Computed values

- Zn2SSe (P3m1), +0.5% biaxial strain in the (0001) plane: DFT (r2SCAN) volume 21 Å³ per atom
- Cs2InP (Amm2, orthorhombic): hybrid DFT (HSE06) volume 42 Å³ per atom
- LiYAl4 (P-3m1, trigonal): PET-OMat-S (machine-learned potential) volume 19 Å³ per atom
- RbLiSnCl6 (P312, trigonal), biaxially strained by -0.8% in the (0001) plane: hybrid DFT (HSE06) volume 30 Å³ per atom
- ordered Ta0.25Nb0.75Pd (I4/mmm, tetragonal): hybrid DFT (HSE06) volume 16 Å³ per atom
- Fe2Ni3Cu (P4/mmm, tetragonal): DFT (r2SCAN) volume 11 Å³ per atom
- omega-zirconium: HSEsol volume 22 Å³ per atom [measured: Zr (Im-3m): volume 23.72 Å³/atom (diffraction)]
- dolomite CaMgC2O6 (R-3, rhombohedral), +0.5% [0001] uniaxial strain: DFT (r2SCAN) volume 11 Å³ per atom [measured: unstrained CaMgC2O6 (R-3): volume 10.67 Å³/atom (297 K, diffraction)]
- ordered Sn0.25Si0.75 (Pmmn, orthorhombic), biaxially strained by -1.5% in the (010) plane: DFT (LDA) volume 22 Å³ per atom
- In2SnF4 (I4/mmm, tetragonal): rVV10 volume 19 Å³ per atom
- TiOs2Ge (Fm-3m): DFT (LDA) volume 14 Å³ per atom
- BaGaPO (P3m1): MACE-MPA-0 (machine-learned potential) volume 22 Å³ per atom